DFT results

Task: estimate the DFT-r2SCAN result for orthorhombic MgNiIr intermetallic (Imma).
Answer: volume 14 Å³ per atom

Q: What does DFT-HSE06 give for tetragonal calcium thorium vanadium oxide (CaThV$_{2}$O$_{8}$) (I-4m2)?
A: The volume is 14 Å³ per atom.

Task: estimate the DFT-r2SCAN result for orthorhombic lanthanum platinum germanide (La$_{2}$Pt$_{3}$Ge) (Pmm2).
Answer: volume 23 Å³ per atom

Task: estimate the r2SCAN+U result for LiLa4NiO8 (Cmmm).
Answer: volume 13 Å³ per atom

Experiment gives CaBe2N2 (I4/mcm) a volume of 10.64 Å³/atom (diffraction).
Task: estimate the rev-vdW-DF2 result for tetragonal calcium beryllium nitride (CaBe$_{2}$N$_{2}$) (I4/mcm).
Answer: volume 10 Å³ per atom

Task: estimate the DFT-r2SCAN result for AcPd2Si2 (C2/c).
Answer: volume 20 Å³ per atom

Task: estimate the DFT-r2SCAN result for cubic MnPd$_{7}$ intermetallic (Fm-3m).
Answer: volume 15 Å³ per atom

Task: estimate the optB86b-vdW result for tetragonal SrBiSe$_{2}$F (P4/nmm).
Answer: volume 25 Å³ per atom

Q: What does r2SCAN+rVV10 give for trigonal Bi$_{4}$GeTe$_{7}$ (P-3m1)?
A: The volume is 34 Å³ per atom.

Task: estimate the r2SCAN+rVV10 result for rhombohedral CdGaSbTe (R3m).
Answer: volume 31 Å³ per atom

Task: estimate the r2SCAN+rVV10 result for orthorhombic rubidium magnesium aluminum fluoride (RbMgAlF$_{6}$) (Imma).
Answer: volume 14 Å³ per atom

Task: estimate the DFT-r2SCAN result for Al2 Bi1 S4 (No. 126).
Answer: volume 25 Å³ per atom

Q: What does DFT-r2SCAN give for cubic V$_{3}$Ni intermetallic (Pm-3n)?
A: The volume is 12 Å³ per atom.

Q: What does PBE0 give for CaHf(BO3)2 (R-3)?
A: The volume is 11 Å³ per atom.

Task: estimate the r2SCAN+rVV10 result for tetragonal MnFeAl intermetallic (P4/nmm).
Answer: volume 13 Å³ per atom

Task: estimate the r2SCAN+rVV10 result for hexagonal tin tungsten oxide (Sn$_{3}$WO$_{6}$) (P6$_{3}$).
Answer: volume 17 Å³ per atom

Task: estimate the DFT-r2SCAN result for trigonal scandium vanadium chloride (ScVCl$_{6}$) (P-31c).
Answer: volume 26 Å³ per atom

Task: estimate the DFT-r2SCAN result for orthorhombic InAsO$_{3}$ (Pnma).
Answer: volume 13 Å³ per atom

In experiments on LaTiO3 (Pnma), the volume is 12.52 Å³/atom (diffraction).
Q: What does r2SCANh give for orthorhombic lanthanum titanium trioxide?
A: The volume is 12 Å³ per atom.

Q: What does r2SCANh give for rhombohedral potassium terbium oxide (KTbO$_{2}$) (R-3m)?
A: The volume is 16 Å³ per atom.

Q: What does DFT-r2SCAN give for monoclinic disodium cyanamide (Na$_{2}$CN$_{2}$) (C2/m)?
A: The volume is 13 Å³ per atom.

Task: estimate the DFT-r2SCAN result for tetragonal hafnium molybdenum nitride (HfMoN) (P4/nmm).
Answer: volume 13 Å³ per atom

In experiments on Li2Pr2Ge3 (Cmcm), the volume is 20.53 Å³/atom (200 K, diffraction).
Task: estimate the DFT-r2SCAN result for Li2Pr2Ge3 (Cmcm).
Answer: volume 21 Å³ per atom

Q: What does DFT-r2SCAN give for hexagonal YPt$_{2}$Sn intermetallic (P6$_{3}$/mmc)?
A: The volume is 20 Å³ per atom.